crystal & symmetry & case & expt. & method & result \\
\hline
orthorhombic TaIrZn & #63 & - & - & anisotropic Eliashberg theory in PBEsol & anisotropic Eliashberg T_c 4.5 K \\
tetragonal NaPb6Sn & #123 & - & - & PBEsol with the coupling to phonons & γ 16.27 mJ/(mol K²) \\
monoclinic RbGaSe2 & #15 & - & - & r²SCAN & calculated bandgap energy 2.89 eV \\
rhombohedral PI3 & #146 & - & - & r2SCAN+rVV10, at 0 K, by one route & spontaneous electric polarisation (P_s) 51.7 μC cm⁻² \\
orthorhombic Li2AgCuTe4 & #62 & NM calculation & - & r2SCAN+rVV10 & average volume per atom 24.7 A^3/atom \\
tetragonal SiSe2 & #122 & - & SiSe2 (phase not stated): band gap 2.4 eV & HSE & calculated bandgap energy 3.40 eV \\
cubic TaTc3 & #225 & - & - & r²SCAN & magnetic moment per atom 0.00 μB/atom \\
hexagonal RbCl3 & #194 & - & - & r²SCAN & optical dielectric constant 4.23 \\
hexagonal ThSe & #187 & - & ThSe (Fm-3m): volume 25.35 Å³/atom (diffraction) & r²SCAN & average volume per atom 27.2 A^3/atom \\
TiTc3 & R-3m & - & - & r²SCAN & crystal density 9.75 g/cm^3; cohesive energy per atom 6.12 eV/atom; electronic DOS g(E_F) 0.942 per eV per atom \\
orthorhombic Na3YF6 & #33 & - & - & a switching path (energies and Berry phases in r2SCAN) & theoretical polarization switching field 22.7 MV/cm \\
PdP2Br6 & R-3 & - & - & rev-vdW-DF2 & average volume per atom 28.7 A^3/atom \\